VI₂·2H₂O (space group P1̄) by r2SCAN+U+rVV10 -> V/N 16.9 Å³/atom
Zr2Co2Al (space group P4/mbm) by r2SCAN meta-GGA -> V/N 16.4 Å³/atom
Nb₃Se₈V (space group R3̄m) by r2SCAN+rVV10 -> V/N 22.4 Å³/atom
Ag₈Al (space group I4/mmm) by r2SCAN meta-GGA -> V/N 17.0 Å³/atom
Ga₂PtSc₈ (space group C2/m) by r2SCAN meta-GGA -> V/N 21.6 Å³/atom
K6IrF12 (space group R-3) by r2SCAN meta-GGA -> V/N 20.9 Å³/atom
AlCu₂Ti (space group P6₃/mmc) by r2SCAN meta-GGA -> V/N 13.8 Å³/atom; vs measured: AlCu2Ti (Fm-3m): volume = 13.66 Å³/atom (diffraction)
AgAu₄Y (space group P6/mmm) by r2SCAN meta-GGA -> V/N 19.7 Å³/atom